Computed values

According to GGA-PBEsol, B2 RuGa in Pm3̄m has a cell volume per atom of 13.4 Å3/atom. Experiment gives RuGa (Pm-3m) a volume of 13.64 Å³/atom (diffraction). According to BEEF-vdW, GdB6 in Pm-3m has a cell volume per atom of 10.0 Å3/atom. When GdB6 (Pm-3m) is measured, the volume is 9.93 Å³/atom (diffraction). At the r²SCAN level, Tl2SnS3 in C2/m shows a cell volume per atom of 28.3 Å3/atom. Measurements on Tl2SnS3 (C2/m) find a volume of 27.15 Å³/atom (diffraction). According to r²SCAN, wurtzite-stannite Li₂CdGeS₄ has a cell volume per atom of 21.3 Å3/atom. In the lab, it shows a volume of 21.10 Å³/atom (296 K, diffraction). According to vdW-DF-cx, monazite-type SrCrO₄ has a cell volume per atom of 14.2 Å3/atom. Experimentally, it has a volume of 14.26 Å³/atom (diffraction). At the r²SCAN level, low-temperature GeS₂ in Fdd2 shows a cell volume per atom of 26.8 Å3/atom. As measured, it has a volume of 24.82 Å³/atom (diffraction). According to PBEsol, at 300 K with vibrations, on the crystal relaxed again in that, TbPO4 in I41/amd has a cell volume per atom of 12.1 Å3/atom. In experiments on it, the volume is 12.18 Å³/atom (diffraction). According to HSE, B2 ScRh in Pm-3m has a cell volume per atom of 16.5 Å3/atom. When it is measured, the volume is 16.45 Å³/atom (diffraction). At the MS2 level, Li₂In₂GeS₆ in Cc shows a cell volume per atom of 22.8 Å3/atom. When it is measured, the volume is 22.29 Å³/atom (296 K, diffraction). According to HSE, K2EuSiSe5 in P21/c has a cell volume per atom of 29.4 Å3/atom. As measured, it has a volume of 28.44 Å³/atom (171 K, diffraction). At the r²SCAN+D4 level, orthorhombic SrBi₂Nb₂O₉ shows a cell volume per atom of 13.7 Å3/atom. Experimentally, it has a volume of 13.53 Å³/atom (diffraction). At the HSEsol level, rock-salt TmTe in Fm-3m (4f electrons in the valence) shows a cell volume per atom of 31.6 Å3/atom. Experimentally, it has a volume of 27.67 Å³/atom (diffraction).